## MnRuO4 (010) (space group Cmmm), t_film = 9.6 Å
GGA-PBE results
remark: doubtful
WF: 6.04 eV

## titanium monosilicide, thin (010)-oriented layer, about 8 Å thick, with zirconium in place of the outermost titanium
GGA-PBEsol results
WF: 3.38 eV

## Ta2HfC3, thin (001)-oriented layer, thickness ≈ 10 Å, indexed as {110} in the underlying cubic cell, W substituted for the outermost Ta
WC results
WF: 4.79 eV

## tantalum carbide, thin (001)-oriented layer, about 11 Å thick, with niobium in place of the outermost tantalum
r²SCAN results
WF: 3.54 eV

## Mo2WSi6 (001) (space group C222), t_film = 6.6 Å
GGA-PBEsol results
WF: 4.31 eV

## Al2Cu3, thin (001)-oriented layer, thickness ≈ 8 Å, indexed as {210} in the underlying cubic cell, Sn substituted for the outermost Al
r²SCAN results
WF: 4.44 eV

## sulfur (001) (space group Cmmm), t_film = 10.3 Å
r²SCAN results
WF: 6.19 eV
experiment: S (Fddd): work function = 5.4 eV

## Fe2MoB4 (001) (space group Immm), t_film = 18.8 Å
r²SCAN results
remark: doubtful
WF: 4.37 eV

## carbon (space group Fmmm), 2D form, 4 ML
DFT-LDA results
WF: 4.59 eV
experiment: C (graphene, P63/mmc): work function = 4.34 eV (monolayer, film)

## nickel(II) sulfide (001) (space group Fm-3m), t_film = 11.6 Å
GGA-PBE results
WF: 5.11 eV

## SrBaSi4 (100) (space group I-4m2), t_film = 9.0 Å
GGA-PBEsol results
WF: 3.00 eV

## ZrRuP (space group Pnma), (010) surface, 5.8 Å film
GGA-PBEsol results
WF: 4.13 eV

## Sn2CuCo (10-10) (space group P-3m1), t_film = 3.4 Å
r²SCAN results
WF: 4.57 eV

## Bi3Se4 (space group R-3m), 2D form, layer number N = 1
PBE+D3 results
WF: 4.79 eV

## CoMnLi2As2 (001) (space group P-4m2), t_film = 6.2 Å
GGA-PBE results
remark: doubtful
WF: 2.85 eV

## Zr2N (space group P42/mnm), (001) surface, 8.2 Å film
vdW-DF-cx results
WF: 3.21 eV

## Sc2Ge2S5, Hf_Sc in a sheet, dopant: Hf, 25%
optB86b-vdW results
remark: doubtful
WF: 5.09 eV

## H2FeO2 (space group P-3m1), 2D form, 3 ML
rev-vdW-DF2 results
WF: 2.10 eV

## AlAg2SrSb (100) (space group I4mm), t_film = 8.9 Å
DFT-LDA results
WF: 3.76 eV

## tetrataenite (FeNi), (110)-oriented surface, t_film = 10.5 Å
GGA-PBEsol results
WF: 4.74 eV

## gold, thin (111)-oriented layer, about 7 Å thick, with iron in place of the outermost gold
GGA-PBE results
WF: 4.40 eV

## 4H hexagonal silver (0001), t_film = 7.0 Å
GGA-PBEsol results
WF: 4.73 eV
experiment: Ag (Fm-3m): work function = 4.26 eV (pure bulk)

## EuO, (110) film, about 9 Å thick, with Gd for the outermost Eu
r²SCAN results
remark: doubtful
WF: 3.26 eV

## iridium ditelluride (010) (space group C2/m), t_film = 8.0 Å
r²SCAN results
WF: 4.90 eV
experiment: IrTe2 (P-3m1): work function = 5.3 eV (single crystal, (001) face, 298 K, photoemission secondary-electron edge)

## lithium antimonide (111) (space group Pm-3m), t_film = 11.8 Å
DFT-LDA results
WF: 4.10 eV

## TaNbS2Se2, 2D form
r²SCAN results
WF: 5.83 eV

## CuAsS, thin (001)-oriented layer, about 11 Å thick, with silver in place of the outermost arsenic
PBE+D4 results
WF: 4.43 eV

## 1T-titanium diselenide, 2D form, 2 ML
optB88-vdW results
WF: 5.52 eV

## L21 AlFeCo2 (110), t_film = 6.0 Å
GGA-PBE results
WF: 4.75 eV

## WC-type molybdenum mononitride (11-20) (space group P-6m2), t_film = 10.1 Å
PBE+rVV10L results
WF: 4.39 eV
experiment: MoN (phase not stated): work function = 5.33 eV (capacitor top electrode material)

## PdIr (11-20) (space group R-3m), t_film = 6.8 Å
GGA-PBEsol results
WF: 4.92 eV

## Cr2CoVCl12, 2D form
DFT-LDA results
WF: 5.93 eV